DFT results

With PBEsol, we obtain for InGa2TiP4 [P-42m] a magnetic moment of 0.10 μB per atom.

With r2SCAN, we obtain for Ca2MoO5 [C2] (-0.75% biaxial strain in the (001) plane) a volume of 15.0 Å³ per atom.

Calculations on CaSbO3 [R-3] (+1.5% shear strain between [11-20] and [0001]) with PBEsol yield a median energy of the optical transitions of 5.687 eV, an energy relative to the unstrained cell of 0.537 meV/atom and a shear stress of 0.831 GPa.

Calculations on MoAg [R-3m] with WC yield a volume of 16.0 Å³ per atom.

With PBEsol, we obtain for BaSrHgGe [F-43m] a volume of 30.7 Å³ per atom.

With TM, we obtain for TiPt6Sn [P4/mmm] a volume of 15.5 Å³ per atom.

With PET-OMat-S (machine-learned potential), we obtain for GeSb2S2Te2 [Pmm2] a volume of 30.0 Å³ per atom.

With r²SCAN+rVV10, we obtain for BaTa4C6 [P4/mmm] (+2% uniaxial strain along [110], other dimensions held) a density of states within about 0.4 eV of the Fermi level of 0.490 states/eV per atom.

Calculations on NaHgSe [C2/m] (-1% uniaxial strain along [001]) with MACE-MPA-0 (machine-learned potential) yield an energy relative to the unstrained cell of 0.232 meV/atom and a uniaxial stress, positive in tension of -0.106 GPa.

With EV93, we obtain for BaMnSb2 [P4/nmm] a largest spin moment on one atom of 3.926 μB. In experiments on BaMnSb2 (I4/mmm), the ordered moment is 3.95 μB (for Mn, at 4 K, by neutron diffraction, on a single crystal).

Calculations on ordered ScSe0.2S0.8 [Immm] (-0.5% uniaxial strain along [100]) with r2SCAN yield a lattice constant a of 3.700 Å, a lattice constant b of 5.268 Å, a lattice constant c of 18.64 Å, a density of 3.947 g/cm³, a mean distance to the nearest neighbour of 2.596 Å and a shortest distance from S to its first shell of neighbours of 2.566 Å.

With LDA, we obtain for In5P2As2Sb [R3m] (remark: doubtful: it includes the strain energy of another functional's geometry) a formation energy of -0.14 eV per atom.

Calculations on GeBiTe3 [P-31m] with MACE-MPA-0+D3(BJ) (machine-learned potential) yield a bulk modulus of 33 GPa.

With HSE06, we obtain for MgNi2O3 [C2/m] a largest spin moment on one atom of 1.741 μB.

With PET-MAD-S 1.6 (machine-learned potential), we obtain for VWB4 [Pmmm] (-1% uniaxial strain along [100]) a volume of 8.2 Å³ per atom.

Calculations on Zr2ZnC [P63/mmc] with PBEsol yield a density of states within about 0.2 eV of the Fermi level of 0.761 states/eV per atom.